DFT results

With HSE06 with spin-orbit coupling where it matters, over all directions, we obtain for ZnThAsN (P4/nmm) an electron effective mass of 0.25 m_e. With TASK, we obtain for GaMg2PN4 (Pmn21) a computed Eg,dir^TASK − Eg,fund^TASK of 0.00 eV. With r²SCAN+U, with HSE06's ε∞, we obtain for K3V3O8 (P-3m1) a highest Γ-point phonon frequency including LO–TO splitting of 1011 cm^-1. With r²SCAN, we obtain for Ni2Ge(10-13) (P63/mmc) (spin polarization neglected) a surface formation energy of 1.6 J/m2. With PBEsol, we obtain for FeB2 (Pnma) a computed smallest valence-to-conduction band separation at the same k-point of 0.63 eV. Calculations on AgTlS (Pnma) with r²SCAN yield an E_form of -0.3 eV per atom. When AgTlS (Pnma) is measured, the formation enthalpy is -72.91 kJ/mol (298 K, EMF). With r²SCAN, we obtain for Sc5Ge2Se2 (Cmce) a density ρ of 4.93 g/cm3, a decomposition energy ΔEd (compound minus competing phases) of 75 meV per atom, an atomisation energy per atom of 4.94 eV per atom and an electronic DOS g(EF) of 0.59 per eV per atom. With Ziman's formula (on r²SCAN's electron-phonon coupling, with PBEsol's spin-orbit correction), we obtain for Zr3HfN4 (R-3m) (spin-orbit: if heavy) a temperature coefficient of the phonon-limited resistivity at 300 K (r2SCAN, with any spin-orbit correction) of 0.417 % per K. With r²SCAN, we obtain for In2CdSc (P4/mmm) a cell volume per atom of 22 A^3/atom. With r²SCAN, we obtain for NbSbO5 (Cc) an ε∞ of 4.10, a frequency of the lowest Γ-point optical mode of 42 cm^-1, a highest Γ-point phonon frequency including LO–TO splitting of 970 cm^-1 and a mean polar phonon frequency of 181 cm^-1. With HSE06, we obtain for BiSbTe2S (R3m) an assured HSE06 electron DOS effective mass of 0.44 m_e, a minimum direct CB1–CB2 splitting near the CBM (HSE06, up to 5 eV) of 0.71 eV and a mean conduction-band effective mass parallel to the layers from HSE06 of 0.14 m_e. With Meep, on r²SCAN, we obtain for RhScSi2 (Pnma) a wire grid polarizer contrast ratio at 365 nm of 34.8 dB and a wire-grid transmission for the passed polarisation at 365 nm of 65 %. Calculations on HgCu2SiTe2Se2 (C2) with HSE06 yield an a-axis lattice thermal conductivity at 300 K (BTE, HSE06) of 1.51 W/(m K), a HSE06 phonon thermal conductivity in the b direction at 300 K from Boltzmann transport theory of 1.78 W/(m K), a κL along c at 300 K (HSE06, phonon BTE) of 1.71 W/(m K), a thermal-conductivity-weighted median phonon mean free path at 300 K from HSE06 BTE calculations of 76.3 nm, a κL,avg (300 K, isotopically pure, BTE, HSE06) of 1.63 W/(m K) and a four-phonon scattering fraction for heat-carrying phonons at 300 K (BTE, HSE06) of 18.9 %. With anisotropic Eliashberg theory in r²SCAN, we obtain for D022 Ni3Ta (I4/mmm) a superconducting transition temperature from anisotropic Eliashberg theory with the r2SCAN functional of 0.0 K. Calculations on Mn3Ni2O8 (C2/m) with r²SCAN+U, at 300 K with vibrations yield an atomic volume at 300 K with phonon contributions (r2SCAN+U) of 10.08 A^3/atom. Calculations on TiFeSbO6(110) (P42nm) with r²SCAN+U yield a surface formation energy of 1.0 J/m2. Calculations on Mn6ScCa2Si6 (I4/mmm) with r²SCAN yield an E_form of -0.5 eV per atom. With r²SCAN, we obtain for Sn5Ir3Er2(010) (Cmc21) a surface formation energy of 1.0 J/m2. With r²SCAN+rVV10, we obtain for the (010) surface of Bi3SiS6 (Cmc21) a surface formation energy of 0.2 J/m2. Calculations on Ta2N (P-31m) with Eliashberg theory (on r²SCAN's linear response, with PBEsol's spin-orbit correction) yield a r2SCAN λ⟨ω²⟩ with spin-orbit correction where applied of 273 meV² and a r2SCAN logarithmically averaged phonon energy ħω_log, with the spin-orbit coupling correction if any of 16.6 meV. With r²SCAN+rVV10, we obtain for SnCdCu2Te3Se(010) (Cm) a surface formation energy of 0.6 J/m2. Calculations on Al2Zn3Te6 (C2) (temperature: 900, bands: hse06, carriers: electrons, doping: 19) with phonons at Γ and the response to a field (r²SCAN+rVV10) yield a zero-frequency dielectric constant ε(0) given to AMSET of 10.0 and an effective polar optical phonon energy of 26 meV. With G0W0@r²SCAN, we obtain for Al3AgY2 (R-3m) a hot-electron lifetime at 2 eV (G0W0) of 4.5 fs, an inelastic mean free path of electrons at 2 eV from one-shot GW of 2.2 nm, an inelastic mean free path of electrons at 5 eV from one-shot GW of 0.6 nm, a hot-hole lifetime at 2 eV (G0W0) of 4.3 fs and an inelastic mean free path (IMFP) of 2 eV holes from G₀W₀ of 2.2 nm. Calculations on SmCrB4 (Pbam) (no spin) with r²SCAN (remark: 4f levels left out) yield a computed smallest valence-to-conduction band separation at the same k-point of 0.27 eV. With r²SCAN+rVV10, we obtain for SnZrO3(0001) (R-3) an ionization potential of 5.3 eV. With the Bethe-Salpeter equation (on r²SCAN's bands), we obtain for Cd4Al6O13 (I-43m) a Bethe-Salpeter binding energy Eb of the first singlet exciton of 0.709 eV, an energy of the lowest singlet exciton relative to the lowest triplet of 286.1 meV, a f_osc (first bright exciton, optimal polarization) of 2.66 per nm³, a total oscillator strength f_tot of the first bright exciton of 2.66 per nm³, a splitting between the lowest singlet and the first non-dark singlet of 0.000 meV and an energy offset ΔE of the lowest optically bright exciton from the lowest singlet state of 0.000 meV. Calculations on HfSe2S (P21/m) with HSE06 yield a cell volume per atom of 24 A^3/atom. Calculations on SrO3 (Aea2) with r²SCANh, of the electrons alone, at long wavelengths yield a birefringence of 0.071 and a refr. index of 1.654. Calculations on Ir3Lu2Si5 (Ibam) with r²SCAN with the coupling to phonons yield a Sommerfeld constant γ from r2SCAN of 10.88 mJ/(mol K²). Calculations on LiGaGe-type BeLiSb (P63mc) with HSE06+D3 yield a cell volume per atom of 16 A^3/atom. When it is measured, the volume is 16.78 Å³/atom (diffraction). Calculations on Ga3Cu2 (P-3m1) with r²SCAN yield a transport spin polarisation Pt (negative for minority spin) of 0.00 %, a minimum plasma energy ħω_p over all directions of 7.44 eV, a max. eigenvalue of the ωp tensor of 8.00 eV, a ρλ figure of merit of 8.6 10⁻¹⁶ Ω m², a best-axis resistivity scaling figure of merit ρ0 × λ of 8.4 10⁻¹⁶ Ω m² and a product of bulk resistivity and mean free path along the least favourable axis of 9.2 10⁻¹⁶ Ω m². With r²SCAN, we obtain for ReW2Ti(221) (F-43m) a surface formation energy of 3.6 J/m2.